Calculations on In3Ag2Co2Sb3 in P3m1 with vdW-DF2 yield a volume of 25.9 Å³/atom.
Calculations on stannite Cu2HgGeS4 in I-42m (+2% uniaxial strain along [100]) with r²SCAN yield a volume of 20.0 Å³/atom. When unstrained Cu2HgGeS4 (I-42m) is measured, the volume is 19.84 Å³/atom (diffraction).
Calculations on InS in Fm-3m (at 1.5 GPa) with r²SCAN yield a volume of 21.9 Å³/atom. Measurements on InS (Pnnm) at ambient pressure find a volume of 23.29 Å³/atom (diffraction).
Calculations on CrZrHf₂N₄ in Pmmm with PET-OMat-S (machine-learned potential) yield a volume of 11.2 Å³/atom.